{"compound": "monoclinic Tl5Cu4Sc10Se4S16", "space_group": "P2/m", "method": "r²SCAN+rVV10", "volume [Å³/atom]": 22}
{"compound": "rhombohedral Pt2Te3", "space_group": "R-3m", "experiment": "volume 23.54 Å³/atom (diffraction)", "method": "rev-vdW-DF2", "volume [Å³/atom]": 24}
{"compound": "rhombohedral La3SbSe3", "space_group": "R3c", "method": "r²SCAN", "volume [Å³/atom]": 29}
{"compound": "orthorhombic CsPd3Se3", "space_group": "Fmmm", "method": "r²SCAN", "volume [Å³/atom]": 28}